Calculated properties

## LaGa3 in Pm-3m
MACE-MPA-0 (machine-learned potential) results
E_form: -0.5 eV/atom

## Sc2GaAlO6 in R3
MACE-MPA-0 (machine-learned potential) results
bulk modulus K: 175 GPa

## titanium germanide (TiGe) in P6_3/mmc, no. 194
GGA-PBEsol results
density of states N(E) averaged over approximately E_F ± 0.2 eV: 0.289 states/eV per atom
mean magnitude of the group velocity on the Fermi surface: 3.071 10⁵ m/s

## Suzuki phase Li6MgF8
HSE06@PBE results
calculated E_g: 10.7 eV

## cadmium zirconium oxide (CdZrO3) in R3c, no. 161, (10-10) biaxial strain, ε = +1%
GGA-PBEsol results
cell volume per atom: 13 Å^3/atom

## Hf-Ti compound HfTi3 in P-6m2, no. 187, at the lattice parameters of HfZr3
r²SCAN results
density of states N(E) averaged over approximately E_F ± 0.2 eV: 1.145 states/eV per atom
mean magnitude of the group velocity on the Fermi surface: 2.629 10⁵ m/s

## yttrium scandium indium nitride (YScInN3) in P3m1, no. 156
GW (G0W0 from PBE) results
calculated E_g: 2.0 eV

## monoclinic InSe in C2/m, no. 12
r2SCAN+D3(BJ) results
remark: without LO-TO splitting
highest optical phonon frequency at Γ: 222 cm-1
measured: InSe (gamma (layered), R3m): highest zone-centre phonon = 227 cm⁻¹ (Raman)

## δ-GaSe in P6_3mc, no. 186, -0.5% uniaxial deformation along [11-20]
LDA results
hole effective mass (harmonic mean over directions): 0.213 mₑ
measured: GaSe (P63mc): hole mass = 1.17 m_e (film, 3 layers, in the basal plane, room-temperature ARPES)

## Ti4C3 in R-3m
GGA-PBEsol results
cell volume per atom: 12 Å^3/atom

## SbVBr8 in P2, -1.5% biaxial strain in the (010) plane
PBE+D3(BJ) results
longest V–neighbour distance in the first coordination sphere: 2.609 angstrom
lattice strain Δd/d_0 of the (010) planes: 1.229 %

## Pt4SiGe3 in Pm
GGA-PBE results
density of states N(E) averaged over approximately E_F ± 0.2 eV: 0.241 states/eV per atom

## α-Ge3N4, -1.5% uniaxial deformation along [1-100]
GGA-PBEsol results
calculated minimum vertical band gap: 2.376 eV

## Ge2Ga2O5 in P-3m1, at 0.5 GPa
SCAN results
calculated E_g: 0.8 eV

## theta-Al2O3, +3% biaxial strain in (001), no Poisson relaxation
GGA-PBE results
calculated minimum vertical band gap: 4.078 eV
measured: unstrained Al2O3 (sapphire, R-3c): band gap = 9.0 eV (300 K)

## titanium vanadium oxide (TiV3O8) in P2/m, no. 10
LDA results
net magnetization: 0.2 μ_B/atom

## CsCl-type ZrOs
GGA-PBEsol results
cell volume per atom: 17 Å^3/atom
measured: volume = 17.37 Å³/atom (diffraction)

## yttrium platinum indium antimonide (YPt2InSb) in P4/nmm, no. 129
GGA-PBE results
calculated E_g: 0.0 eV

## Mn2CrAs2O9 in Iba2
PBE+U results
largest local spin magnetic moment μ_spin: 4.610 Bohr magnetons

## InGa3SeS3 in P3m1, no. 156, (0001) biaxial strain, ε = +1.6%
PET-OMAD-S+D3(BJ) (machine-learned potential) results
remark: without LO-TO splitting
highest optical phonon frequency at Γ: 333 cm-1

## GeSi2O6 in C2, +0.8% uniaxial strain along [001]
GGA-PBEsol results
cell volume per atom: 13 Å^3/atom

## zinc-blende InP in F-43m
PBE+D3(BJ) results
remark: without LO-TO splitting
highest optical phonon frequency at Γ: 297 cm-1
measured: highest zone-centre phonon = 308.2 cm⁻¹ (zincblende, 4.2 K, quoted from earlier work)

## PbVNAs in P3m1, no. 156
rev-vdW-DF2 results
density of states N(E) averaged over approximately E_F ± 0.2 eV: 0.536 states/eV per atom
mean magnitude of the group velocity on the Fermi surface: 5.417 10⁵ m/s
degree of spin polarisation around E_F: 13.22 %
largest local spin magnetic moment μ_spin: 1.043 Bohr magnetons

## tin zirconium oxide (SnZrO3) in Pm-3m, no. 221
r²SCAN results
cell volume per atom: 14 Å^3/atom